Computed values

DFT (PBEsol) gives NbO2 (space group I41/amd) a mean atomic volume of 11.6 Å³ per atom. As measured, NbO2 (I41/a) has a volume of 11.68 Å³/atom (diffraction). DFT (PBEsol) gives wurtzite indium monoantimonide (uniaxial [1-100] strain of -0.75%) (remark: without LO-TO splitting) a highest optical phonon frequency at Γ of 176 cm^-1. When unstrained InSb (zincblende, F-43m) is measured, the highest zone-centre phonon is 179.6 cm⁻¹ (300 K, polarized micro-Raman). DFT (PBEsol) gives Ga3V3N8 (space group P-6, no. 174) (+1.6% strain along the [11-20] axis, no transverse cell relaxation) a mean nearest-neighbor separation of 1.796 Å, a smallest first-neighbour distance of vanadium of 1.735 Å and a longest center-to-vertex distance in the V coordination polyhedron of 1.878 Å. DFT (r2SCAN) gives VMoO5 (space group P4/n) (+2.4% biaxial strain in the (001) plane, other dimensions held) a largest single-site spin moment (m_max) of 0.950 μ_B. In the lab, unstrained VMoO5 (P4/n) shows an ordered moment of 0.41 μB (for V, 2 K, neutron powder diffraction). CHGNet 0.3.0 (machine-learned potential) gives Hf2Ti3N5 (space group Immm, no. 71) (-1.6% equibiaxial strain in (001)) an E_strain of 3.934 meV atom⁻¹ and a half-trace of the in-plane stress tensor (compression negative) of -3.880 GPa. DFT (r2SCAN) predicts that PbSrZr2O6 (space group Amm2) has a total energy with respect to the Cmmm structure of 7.76 meV atom⁻¹. rev-vdW-DF2 predicts that rock-salt HfC (space group Fm-3m) (remark: without LO-TO splitting) has a highest optical phonon frequency at Γ of 428 cm^-1. DFT (PBEsol) predicts that L12 MnNi3 (space group Pm-3m) has a unit cell dimension a of 3.505 Å, a density ρ of 8.912 g/cm^3 and a mean nearest-neighbor separation of 2.478 Å. Measurements on MnNi3 (Pm-3m) find a = 3.593 Å (L1_2). DFT (PBE) gives SrCaScTcO6 (space group F-43m, no. 216) a DOS within ~0.2 eV of EF of 0.504 states/eV per atom. r2SCAN+D4 gives willemite-II trisilicon tetranitride (applied [001]–[110] shear of +3.38%) (remark: doubtful) an average electron effective mass of 0.84 m₀. Experimentally, Si3N4 (amorphous) has an electron mass of 0.5 m_e (film, approximate value). GFN1-xTB (tight binding) gives SnGe (space group Imm2) (+2.4% uniaxial strain along [010]) a mean atomic volume of 28.5 Å³ per atom. DFT (PBEsol) predicts that Cd3F2Br4 (space group I4/mmm, no. 139) (+1.6% equibiaxial strain in (001)) has a mean atomic volume of 30.4 Å³ per atom. DFT (PBEsol) predicts that RhCuAl2 (space group P2/m, no. 10) has a formation energy from the elements of -0.46 eV per atom. LAK predicts that PbCdSSe (space group R3m, no. 160) (remark: doubtful: it includes the strain energy of another functional's geometry) has a formation energy from the elements of -0.64 eV per atom. DFT (PBE) gives β-Ge3N4 (space group P63/m) (+2.25% uniaxial strain along [1-100], other dimensions held) a computed energy band gap of 1.27 eV. DFT-LDA predicts that ilmenite-type magnesium metagermanate has an average electron effective mass of 0.35 m₀. DFT (PBEsol) predicts that W2Ti2Si3Ge (space group Pmm2, no. 25) has a longest center-to-vertex distance in the Ti coordination polyhedron of 3.040 Å. DFT-LDA gives W2Se3Te (space group C2/m) (remark: doubtful: it includes the strain energy of another functional's geometry) a ΔE relative to the Imm2 ordered structure (36% unlike pairs) of 0.528 meV atom⁻¹. DFT (PBE) gives As3SbSeTe5 (space group Cm, no. 8) a mean atomic volume of 30.0 Å³ per atom. DFT (PBE) predicts that MgCd2STe2 (space group Imm2, no. 44) ((100) in-plane biaxial strain of +3%, no out-of-plane cell relaxation) has a wavenumber of the lowest-lying optical phonon at the Brillouin zone centre (negative if imaginary) of 37.32 cm^-1. DFT (PBEsol) predicts that GaAlSe3 (space group Cm, no. 8) has an average electron effective mass of 0.17 m₀. DFT (PBE) predicts that Cd2SeTe (space group R3m, no. 160) has a total energy with respect to the P3m1 structure of -1.09 meV atom⁻¹. GW (G0W0 from PBEsol) predicts that anatase titanium(IV) oxide (space group I4_1/amd, no. 141) has a computed energy band gap of 3.71 eV. When it is measured, the band gap is 3.25 eV (anatase). DFT (r2SCAN) predicts that Ag3CuAl8 (space group C222, no. 21) (+1.6% equibiaxial strain in (001)) has a mean atomic volume of 16.9 Å³ per atom. DFT (PBEsol) predicts that CaNiGeH (space group P4/nmm) has a DOS within ~0.2 eV of EF of 0.356 states/eV per atom. DFT (PBEsol) gives Sr2CaF6 (space group Immm, no. 71) (pressure: 10 GPa) a static dielectric constant κ of 6.1. DFT (PBEsol) predicts that B2 CoGa (space group Pm-3m) has a density ρ of 9.330 g/cm^3, a mean nearest-neighbor separation of 2.459 Å, a unit cell dimension a of 2.840 Å and a Ga-site bond length averaged over the 8 nearest neighbours of 2.459 Å. Experiment gives CoGa (Pm-3m) a = 2.875 Å (B2). PBE+D3(BJ) predicts that Be3CS (space group P3m1, no. 156) (-3.6% equibiaxial strain in (0001)) has a computed energy band gap of 1.12 eV. DFT (PBEsol) predicts that cubic SrF2 (space group Fm-3m) (+1.5% biaxial strain in the (001) plane) has a computed energy band gap of 6.46 eV. DFT-LDA predicts that L12 Ni3Ge (space group Pm-3m) has a formation energy from the elements of -0.36 eV per atom. In the lab, Ni3Ge (Pm-3m) shows a formation enthalpy of -117 kJ/mol. DFT (PBE) gives InGa3N4 (space group Cm, no. 8) (+0.5% equibiaxial strain in (100)) a longest center-to-vertex distance in the Ga coordination polyhedron of 2.050 Å and a strain along the (100) plane normal of -0.257 %. DFT (PBEsol) predicts that MoAg (space group P4/mmm, no. 123) has a C44 of 101.2 GPa.